DFT results

Task: estimate the r2SCAN shifted to the HSE06 gap result for wolframite-type MgMoO4.
Answer: refractive index at 589 nm (along b) 2.21, refractive index at 589 nm (at 22° from a) 2.36 and refractive index at 589 nm (at 22° from c) 2.39
Measurements on MgMoO4 (C2/m) find a refractive index of 1.84 (powder, at 589 nm, greatest principal value, grain immersion in white light).

Task: estimate the r2SCAN+rVV10 shifted to the HSE06 gap result for Cd1 Na2 S2 Se2 Sn1 [C2].
Answer: refractive index at 589 nm (along b) 2.46, refractive index at 589 nm (at 5° from a) 2.48 and refractive index at 589 nm (nearly perpendicular to the ab plane) 2.69

Task: estimate the r2SCAN+U+rVV10 shifted to the HSE06 gap result for NaAgMoBr6 [P-31c].
Answer: refractive index at 589 nm (across c) 2.06 and refractive index at 589 nm (along c) 1.48

Task: estimate the r2SCAN shifted to the HSE06 gap result for Ba1 O2 Pd1 [Cmcm].
Answer: refractive index at 589 nm (along a) 1.97, refractive index at 589 nm (along b) 2.20 and refractive index at 589 nm (along c) 2.20

Q: What does r2SCAN+U shifted to the HSE06 gap give for NiVO4 [Imma]?
A: The refractive index at 589 nm (along a) is 3.25, the refractive index at 589 nm (along b) is 3.28 and the refractive index at 589 nm (along c) is 2.37.

Q: What does r2SCAN shifted to the HSE06 gap give for CsAu [Cmcm]?
A: The refractive index at 589 nm (along a) is 2.47, the refractive index at 589 nm (along b) is 2.59 and the refractive index at 589 nm (along c) is 3.75.

Task: estimate the r2SCAN shifted to the HSE06 gap result for Bi1 K1 O6 Te1 [P312].
Answer: refractive index at 589 nm (across c) 1.95 and refractive index at 589 nm (along c) 1.82

Q: What does r2SCAN shifted to the HSE06 gap give for Bi2 Rh2 V1 Y1 [Pmn21]?
A: The refractive index at 589 nm (along a) is 5.44, the refractive index at 589 nm (along b) is 5.57 and the refractive index at 589 nm (along c) is 5.01.

Task: estimate the r2SCAN+rVV10 shifted to the HSE06 gap result for Ce2 K1 Na1 Se4 [P2/m].
Answer: refractive index at 589 nm (perpendicular to the ab plane) 2.09, refractive index at 589 nm (along b) 2.22 and refractive index at 589 nm (along a) 2.22

Task: estimate the r2SCAN+U shifted to the HSE06 gap result for In2 Mo1 O8 Sb1 [Cmmm].
Answer: refractive index at 589 nm (along a) 2.43, refractive index at 589 nm (along b) 2.12 and refractive index at 589 nm (along c) 2.41

Q: What does r2SCAN+rVV10 shifted to the HSE06 gap give for C8H11NO3S2 [P-1]?
A: The refractive index at 589 nm (at 35° from b) is 1.63, the refractive index at 589 nm (at 52° from c) is 1.82 and the refractive index at 589 nm (at 7° from a) is 2.05.

Q: What does r2SCAN+rVV10 shifted to the HSE06 gap give for Cs2AgPdCl5 [P4/mmm]?
A: The refractive index at 589 nm (across c) is 2.66 and the refractive index at 589 nm (along c) is 1.91.

Task: estimate the r2SCAN+rVV10 shifted to the HSE06 gap result for Ag1 Cl2 I1 [C2/m].
Answer: refractive index at 589 nm (along b) 1.98, refractive index at 589 nm (at 28° from a) 2.05 and refractive index at 589 nm (at 30° from c) 3.39

Task: estimate the r2SCAN shifted to the HSE06 gap result for Be1 Na2 S4 Si1 [I-4].
Answer: refractive index at 589 nm (across c) 2.14 and refractive index at 589 nm (along c) 2.10

Task: estimate the r2SCAN+rVV10 shifted to the HSE06 gap result for Rh3TeBr7 [P3m1].
Answer: refractive index at 589 nm (across c) 3.27 and refractive index at 589 nm (along c) 3.03

Q: What does r2SCAN shifted to the HSE06 gap give for CeHf3O8 [P-1]?
A: The refractive index at 589 nm (at 28° from b) is 2.14, the refractive index at 589 nm (at 52° from a) is 2.19 and the refractive index at 589 nm (at 44° from c) is 2.21.

Task: estimate the r2SCAN+rVV10 shifted to the HSE06 gap result for C8H12HgN2S2 [C2/c].
Answer: refractive index at 589 nm (at 39° from c) 1.91, refractive index at 589 nm (along b) 2.07 and refractive index at 589 nm (at 50° from a) 2.30

Q: What does r2SCAN shifted to the HSE06 gap give for La2Hf2O5Se2 [I4/mmm]?
A: The refractive index at 589 nm (across c) is 2.38 and the refractive index at 589 nm (along c) is 2.34.

Task: estimate the r2SCAN shifted to the HSE06 gap result for Ac2 H4 Se1 [R-3m].
Answer: refractive index at 589 nm (across c) 2.47 and refractive index at 589 nm (along c) 2.45

Q: What does r2SCAN shifted to the HSE06 gap give for Na4OsO5 [I4]?
A: The refractive index at 589 nm (across c) is 0.03 and the refractive index at 589 nm (along c) is 1.01.

Task: estimate the r2SCAN+rVV10 shifted to the HSE06 gap result for Ba1 S3 Te1 [Pnma].
Answer: refractive index at 589 nm (along a) 2.60, refractive index at 589 nm (along b) 2.85 and refractive index at 589 nm (along c) 2.79

Task: estimate the r2SCAN+rVV10 shifted to the HSE06 gap result for C7H7NO3 [P-1].
Answer: refractive index at 589 nm (at 44° from c) 1.48, refractive index at 589 nm (at 22° from b) 1.87 and refractive index at 589 nm (at 38° from a) 2.12

Task: estimate the r2SCAN+rVV10 shifted to the HSE06 gap result for Br3 Cl1 Sr2 [C2/m].
Answer: refractive index at 589 nm (at 20° from c) 1.75, refractive index at 589 nm (along b) 1.77 and refractive index at 589 nm (at 43° from a) 1.77

Task: estimate the r2SCAN+rVV10 shifted to the HSE06 gap result for C12H14BiBr5N2 [P21/c].
Answer: refractive index at 589 nm (at 24° from c) 1.96, refractive index at 589 nm (along b) 2.22 and refractive index at 589 nm (at 12° from a) 2.34

Q: What does r2SCAN shifted to the HSE06 gap give for O4 Sb1 Sn1 [Cmmm]?
A: The refractive index at 589 nm (along a) is 2.50, the refractive index at 589 nm (along b) is 3.69 and the refractive index at 589 nm (along c) is 4.13.

Task: estimate the r2SCAN shifted to the HSE06 gap result for B1 Ge3 H4 N1 O8 [P-1].
Answer: refractive index at 589 nm (at 42° from a) 1.65, refractive index at 589 nm (at 40° from b) 1.65 and refractive index at 589 nm (at 30° from c) 1.66

Q: What does r2SCAN+rVV10 shifted to the HSE06 gap give for Rb2 S6 Tm2 Zr1 [C2/m]?
A: The refractive index at 589 nm (perpendicular to the ab plane) is 2.22, the refractive index at 589 nm (along a) is 2.44 and the refractive index at 589 nm (along b) is 2.44.

Q: What does r2SCAN+rVV10 shifted to the HSE06 gap give for Au1 Cl1 Cs4 H2 [P2/m]?
A: The refractive index at 589 nm (at 7° from a) is 1.89, the refractive index at 589 nm (nearly perpendicular to the ab plane) is 1.91 and the refractive index at 589 nm (along b) is 1.92.

Q: What does r2SCAN shifted to the HSE06 gap give for Na2In(CO3)(PO4) [P21/m]?
A: The refractive index at 589 nm (along b) is 1.53, the refractive index at 589 nm (along a) is 1.58 and the refractive index at 589 nm (along c) is 1.61.

Q: What does r2SCAN shifted to the HSE06 gap give for Ga4 O15 Sr6 Y2 [C2]?
A: The refractive index at 589 nm (along b) is 1.83, the refractive index at 589 nm (at 44° from a) is 1.83 and the refractive index at 589 nm (at 43° from c) is 1.85.

Q: What does r2SCAN+rVV10 shifted to the HSE06 gap give for C12H12Cu2N8 [P21/c]?
A: The refractive index at 589 nm (at 23° from a) is 1.67, the refractive index at 589 nm (along b) is 2.06 and the refractive index at 589 nm (at 19° from c) is 2.15.

Task: estimate the r2SCAN shifted to the HSE06 gap + spin-orbit coupling result for Pb3Si2B6O16 [P-1].
Answer: refractive index at 589 nm (at 14° from b) 1.91, refractive index at 589 nm (at 47° from c) 1.93 and refractive index at 589 nm (at 31° from a) 1.94